DFT results

RPA@r2SCAN predicts that WSi [P213, No. 198] has an energy of formation of -0.14 eV/atom.
SevenNet-l3i5 (machine-learned potential) predicts that ordered Al4.5In1.5N [P-3m1, No. 164] has an energy of formation of -0.01 eV/atom.
PET-OMat-S (machine-learned potential) gives PdRuZr4 [P4/mmm, No. 123] an energy of formation of -0.45 eV/atom.
r²SCAN gives CoMnTi2Sb2 [R3m, No. 160] (remark: doubtful) an energy of formation of -0.44 eV/atom.
r²SCAN predicts that TaMg2N3 [C2/m, No. 12] has an energy of formation of -1.32 eV/atom.
r²SCAN predicts that CuCrBa4F12 [C2/m, No. 12] has an energy of formation of -3.65 eV/atom.
r2SCAN+rVV10 predicts that ZrHfS2Se2 [Cm, No. 8] has an energy of formation of -1.72 eV/atom.
LDA predicts that AgH4C2N3S2 [P21/c, No. 14] (remark: doubtful: it includes the strain energy of another functional's geometry) has an energy of formation of -0.23 eV/atom.
MACE-MPA-0 (machine-learned potential) predicts that Sn5GePb4 [Cm] has an energy of formation of 0.17 eV/atom.
WC predicts that VAs [I41md, No. 109] (remark: doubtful: it includes the strain energy of another functional's geometry) has an energy of formation of -0.49 eV/atom.
RPA@r2SCAN gives BaSiN2 [I-42d, No. 122] an energy of formation of -1.18 eV/atom.
WC gives AgCuIn [P-6m2] (remark: doubtful: it includes the strain energy of another functional's geometry) an energy of formation of 0.05 eV/atom.
r²SCAN gives Zn3HgMgSe5 [Imm2, No. 44] an energy of formation of -0.83 eV/atom.
PET-OMAD-S (machine-learned potential) predicts that Cu5Zn4Sn [P4/mmm] has an energy of formation of -0.04 eV/atom.
RPA@r2SCAN gives ZnPd [Pmmn, No. 59] (remark: doubtful: it includes the strain energy of another functional's geometry) an energy of formation of -0.48 eV/atom.
PET-MAD-S 1.6 (machine-learned potential) predicts that InGaPSb [P-4m2] has an energy of formation of -0.26 eV/atom.
SCAN predicts that ordered In0.75Al0.25As [Pm, No. 6] (P1 order with 42% unlike pairs) (remark: doubtful: it includes the strain energy of another functional's geometry) has an energy of formation of -0.37 eV/atom.
SevenNet-l3i5 (machine-learned potential) gives PtNbTa [Fmmm, No. 69] (remark: doubtful: it relaxed to a cell whose proportions differ from the given one's by over 8%) an energy of formation of -0.40 eV/atom.
HSE06 predicts that MgCa [Pnma, No. 62] has an energy of formation of -0.02 eV/atom.
PET-MAD-S 1.6 (machine-learned potential) gives CuIF6 [P3m1] an energy of formation of -1.46 eV/atom.
PET-OMat-S (machine-learned potential) gives Co6PtMo [P4/mmm, No. 123] an energy of formation of 0.02 eV/atom.
Measurements on TiMgO3 (R-3) find a formation enthalpy of -1572 kJ/mol, or -3.258 eV/atom (powder, 298 K, quoted from thermochemical tables). LDA predicts that TiMgO3 [P4mm, No. 99] (remark: doubtful: it includes the strain energy of another functional's geometry) has an energy of formation of -3.04 eV/atom.
BLYP predicts that Ta6PtAl [Pm-3] (remark: doubtful: it includes the strain energy of another functional's geometry) has an energy of formation of -0.24 eV/atom.
PET-MAD-S 1.6 (machine-learned potential) gives AuPdV2S4 [P312, No. 149] an energy of formation of -0.86 eV/atom.